PBE+D3(BJ) predicts that SnAl$_{2}$ZnO$_{6}$ (space group No. 164) (biaxial ε$_{∥}$ = +1%, (0001) plane) has a strain normal to the (0001) plane of -1.835 %. r2SCAN meta-GGA predicts that Al4YBN6 (space group P3m1) (at 12 GPa) has a calculated smallest direct gap of 3.164 eV. GGA-PBEsol predicts that BAlAsSb (space group Pmm2) (+0.5% uniaxial strain along [010]) has a lattice constant a of 3.775 Å, a lattice constant b of 3.856 Å, a lattice constant c of 5.650 Å, a density of 4.734 g/cm³, a mean distance to the nearest neighbour of 2.285 Å and a shortest distance from As to its first shell of neighbours of 2.202 Å. r2SCAN meta-GGA gives Mg2EuSb2 (space group P-3m1) (at 6 GPa) a magnetic moment of 1.40 μB/atom. Measurements on Mg2EuSb2 (trigonal CaAl2Si2-type, P-3m1) at ambient pressure find a saturation moment per atom of 1.4 μB (single crystal, in a saturating field, 1.8 K, isothermal magnetization up to 5.5 T). PET-OMat-S (machine-learned potential) predicts that rock-salt LaAs (space group Fm-3m) (remark: without LO-TO splitting) has a highest zone-center phonon of 111 cm-1. GGA-PBE predicts that Ga$_{3}$In$_{4}$P$_{2}$As$_{5}$ (space group No. 160) (biaxial ε$_{∥}$ = +1.2%, (0001) plane) has a volume of 26.7 Å³/atom. PET-OMAD-S+D3(BJ) (machine-learned potential) predicts that PbCsCl$_{2}$Br perovskite (space group No. 123) (biaxial ε$_{∥}$ = +1.2%, (100) plane) has an energy relative to the unstrained cell of 2.052 meV/atom and a mean in-plane stress, positive in tension of 0.735 GPa. GGA-PBEsol gives InAlS3 (space group P63/mmc) a hole mass (harmonic mean over directions) of 0.778 m_e, a shear modulus (Hill average) of 32.45 GPa, a Young's modulus (Hill average) of 86.38 GPa, an elastic constant C11 of 121.3 GPa and an elastic constant C12 of 84.13 GPa. MACE-MPA-0 (machine-learned potential) predicts that ordered Na$_{0.5}$Li$_{0.5}$Si (space group No. 44) (remark: doubtful: it relaxed to a cell whose proportions differ from the given one's by over 8%; without LO-TO splitting) has a highest zone-center phonon of 525 cm-1. HSE06@PBE predicts that lithium niobite (NbLiO$_{2}$) (biaxial ε$_{∥}$ = -0.5%, (11$\bar{2}$0) plane) has a calculated band gap of 2.38 eV. HSE06@PBE gives Ge3Si3N8 (space group P-6) (+0.5% biaxial strain in the (0001) plane) a calculated band gap of 4.39 eV. WC predicts that LaY2LuO6 (space group P3m1) (remark: doubtful) has a hole mass (harmonic mean over directions) of 1.297 m_e. r2SCAN meta-GGA predicts that Lu$_{2}$Si$_{2}$O$_{7}$ (space group No. 227) (+1% strain along [110], no Poisson relaxation) (remark: doubtful) has an electron effective mass of 1.83 m_e. DFT-LDA gives VRuSi (space group P31m) (on the lattice of WRuSi) (remark: doubtful: the average over energy may be far from the value at the Fermi level itself, and can even change the other way) a density of states within about 0.2 eV of the Fermi level of 1.083 states/eV per atom. rev-vdW-DF2 predicts that AgNi (space group No. 166) has a density of states within about 0.2 eV of the Fermi level of 0.967 states/eV per atom, a mean Fermi velocity of 3.281 10⁵ m/s, a spin polarisation near the Fermi level of -47.40 % and a largest spin moment on one atom of 0.291 μB. GGA-PBE gives ordered Al$_{0.75}$Ga$_{0.25}$P (space group No. 215) (biaxial ε$_{∥}$ = -1.6%, (111) plane) a hole mass (harmonic mean over directions) of 0.322 m_e, an energy relative to the unstrained cell of 6.440 meV/atom and a mean in-plane stress, positive in tension of -3.184 GPa. GGA-PBEsol gives Hg2SeTe (space group P3m1) a bulk modulus of 45 GPa. GFN1-xTB (tight binding) predicts that hexagonal close-packed Ru (biaxial ε$_{∥}$ = -1.5%, (10$\bar{1}$0) plane) has a lowest optical phonon at the zone centre (negative if imaginary) of 165.7 cm⁻¹. GGA-PBEsol predicts that Au$_{2}$O$_{3}$ (space group No. 43) has a volume of 13.1 Å³/atom. In the lab, Au2O3 (Fdd2) shows a volume of 12.95 Å³/atom (diffraction). GGA-PBEsol predicts that WSiC$_{2}$ (space group No. 156) (P3m1 configuration, 12% heteroatomic pairs) has a formation energy of 0.19 eV/atom. GGA-PBEsol predicts that willemite-II Si3N4 (space group I-43d) (-1.2% biaxial strain in the (111) plane) has a lattice constant a of 6.417 Å, a density of 3.527 g/cm³, a mean distance to the nearest neighbour of 1.734 Å, a shortest distance from N to its first shell of neighbours of 1.732 Å, a longest distance from N to its first shell of neighbours of 1.743 Å and a strain normal to the (111) plane of 0.556 %. As measured, unstrained Si3N4 (β, P63/m) has a density of 3200 kg/m³. PBEsol+D3 predicts that SiGe3O8 (space group Immm) (-3% biaxial strain in the (001) plane, other dimensions held) has a calculated band gap of 2.81 eV. PBE+D3(BJ) gives LuScO2Br2 (space group P4mm) (-1.2% biaxial strain in the (001) plane) a calculated smallest direct gap of 3.907 eV. SevenNet-l3i5 (machine-learned potential) predicts that NbTi$_{3}$N$_{4}$ (space group No. 221) has a shear modulus (Hill average) of 122.3 GPa, a Young's modulus (Hill average) of 323.1 GPa, an elastic constant C11 of 533.0 GPa, an elastic constant C12 of 184.4 GPa, an elastic constant C44 of 96.19 GPa and a Poisson's ratio (Hill average) of 0.321. GGA-PBE gives rock-salt LaP (space group Fm-3m) (-2.4% biaxial strain in the (001) plane) a lowest optical phonon at the zone centre (negative if imaginary) of 128.7 cm⁻¹. GGA-PBE gives ordered Mg$_{0.5}$Zn$_{0.5}$O (space group No. 160) (biaxial ε$_{∥}$ = -0.8%, (0001) plane) a lattice constant a of 3.244 Å, a lattice constant c of 15.99 Å, a density of 4.158 g/cm³, a mean distance to the nearest neighbour of 1.985 Å, a shortest distance from O to its first shell of neighbours of 1.976 Å and a longest distance from O to its first shell of neighbours of 2.005 Å. HSE06 hybrid DFT predicts that Se (space group No. 152) has a calculated band gap of 1.10 eV. Experiment gives it a band gap of 1.85 eV. PET-OMat-S (machine-learned potential) predicts that MnNi$_{2}$Co$_{2}$ (space group No. 166) has a volume of 10.8 Å³/atom. PET-OMAD-S (machine-learned potential) predicts that TaVCSi (space group No. 160) (under an applied pressure of 10 GPa) has a volume of 12.0 Å³/atom. r2SCAN meta-GGA predicts that Fe$_{4}$RbBaAs$_{4}$ (space group No. 65) (antiferromagnetic order between adjacent (001) planes) has a magnetic moment of 0.00 μB/atom. GGA-PBE predicts that MnMgGe$_{2}$N$_{4}$ (space group No. 8) (remark: not the ground state) has a density of states at the Fermi level of 0.117 states/eV per atom, a spin polarisation near the Fermi level of 80.77 % and a largest spin moment on one atom of 4.169 μB. PET-MAD-S 1.6 (machine-learned potential) gives rhombohedral Sb (space group No. 166) (biaxial ε$_{∥}$ = +1.5%, (11$\bar{2}$0) plane) an energy relative to the unstrained cell of 2.676 meV/atom and a mean in-plane stress, positive in tension of 0.925 GPa.